DFT results

WSi₂C₃ in P3m1 was studied in DFT-PBE, where its lattice constant a equals 3.106 Å and its lattice constant c equals 16.31 Å.
Within DFT-PBEsol, the Al₂MnCu(1 1 0) surface in P4/mmm (film thickness 5.9 Å) is found to have a net moment of 0.68 μB/atom.
A (100)-cut slab of TaTiSi₂ (approximately 10 Å thick, indexed in the ordered unit cell, with Nb on the outermost Ti sites) was studied in DFT-PBE, where its density of states within about 0.2 eV of the Fermi level equals 0.622 states/eV per atom.
Within DFT-PBEsol, a phosphorus dopant on an oxygen site (6-fold site) in Li₃Fe₃TeO₈ in R-3m (12.5% P substitution) (remark: doubtful) is found to have a density of states within about 0.4 eV of the Fermi level of 0.380 states/eV per atom, a spin polarisation near the Fermi level of -41.64 %, a net spin moment of the cell of 8.862 μB and a largest spin moment on one atom of 2.816 μB.
A sheet of InGaTe2 was studied in DFT-PBEsol, where its lattice constant a equals 4.163 Å, its lattice constant b equals 7.205 Å, its mean distance to the nearest neighbour equals 2.677 Å, its height between the outermost atoms equals 5.281 Å and its mean distance from Te to its 3 nearest neighbours equals 2.753 Å.
Within HSE06@PBE, the (11-20) surface of MgZn2Te3 in P3m1 (6.5 Å film) is found to have a computed smallest direct gap of 2.785 eV.
Within DFT-PBE, a (110)-cut slab of ordered Mg₀.₅Cd₀.₅ (approximately 8 Å thick) is found to have a density of states within about 0.2 eV of the Fermi level of 0.382 states/eV per atom.
Within Stillinger-Weber (force field), ordered HgS₀.₅Se₀.₅ in P3m1 is found to have a shear modulus (Hill average) of 21.30 GPa, a Young's modulus (Hill average) of 57.09 GPa, an elastic constant C11 of 89.76 GPa, an elastic constant C12 of 46.86 GPa, an elastic constant C13 of 42.13 GPa and an elastic constant C33 of 93.58 GPa.
The (101) surface of MnSi2 in I4/mcm (5.4 Å film) was studied in MACE-MPA-0 (machine-learned potential), where its surface energy equals 1.25 J/m2.
Within DFT-PBEsol, a nanosheet of LiSbSe₂ is found to have an ionization energy of 4.62 eV.
the alpha-TiPt(1 0 0) surface (film thickness 13.7 Å) was studied in PET-OMAD-S (machine-learned potential), where its surface energy equals 1.98 J/m2.
A boron dopant on a silicon site (site 3 of 5) in SnSi₅C₆ in Cm (substituted fraction x = 1/10) was studied in DFT-PBEsol, where its substitution energy equals 2.08 eV.
In the lab, SrAl4 (body-centred tetragonal, I4/mmm) shows a work function of 3.05 eV (film, (001) face, UPS secondary electron cutoff). the SrAl₄(1 0 0) surface in I4/mmm (film thickness 4.5 Å) was studied in RPBE, where its work function equals 3.64 eV.
Within DFT (r2SCAN), the ordered Sn₀.₅Ge₀.₅(11-20) surface in P3m1 (4.3 Å film with H-terminated surfaces) is found to have an electron affinity of 3.31 eV.
Within DFT-PBEsol, ordered Ge₀.₅Si₀.₅O₂ in C222₁ is found to have a volume of 14.5 Å³/atom.
Within DFT-PBEsol, a silicon dopant on a germanium site (site 1 of 2) in YGe₂NbO₈ in I-4 (substituted fraction x = 1/4) is found to have a lattice constant a of 4.833 Å, a lattice constant c of 10.64 Å, a mean distance from the doped site to its 4 nearest neighbours of 1.679 Å and a change in volume per atom of -1.656 %.
Within DFT-PBEsol, the MgBC(11-20) surface in P-6m2 (film thickness 8.5 Å) is found to have a work function of 3.41 eV.
An iodine dopant on a tellurium site (3-fold site) in ordered Sb₂Se₁.₅Te₁.₅ in P-1 (substituted fraction x = 1/9) was studied in revPBE (remark: doubtful: it includes the strain energy of another functional's geometry), where its substitution energy equals 0.14 eV.
Within DFT (r2SCAN), a (001) film of GeO2 (about 9 Å thick) is found to have an ionization energy of 8.45 eV.
Within DFT-PBEsol, the ordered InP₀.₅Sb₀.₅(11-20) surface in R3m (film thickness 4.4 Å) is found to have an electron affinity of 3.63 eV.
Within DFT-PBE, the GaAlO₃(11-20) surface in R3c (film thickness 7.4 Å) is found to have a surface energy of 1.53 J/m2.
Within DFT (LDA), a (110)-cut slab of CeTe (approximately 8 Å thick) is found to have a density of states within about 0.2 eV of the Fermi level of 4.309 states/eV per atom, a spin polarisation near the Fermi level of 78.78 % and a largest spin moment on one atom of 1.106 μB.
Within DFT-PBEsol, Sr₄Al₂TaNbO₁₂ in I4/mmm is found to have a volume of 12.0 Å³/atom.
Si4CGe3 in R3m was studied in GFN1-xTB (tight binding), where its density of states within about 0.4 eV of the Fermi level equals 0.090 states/eV per atom.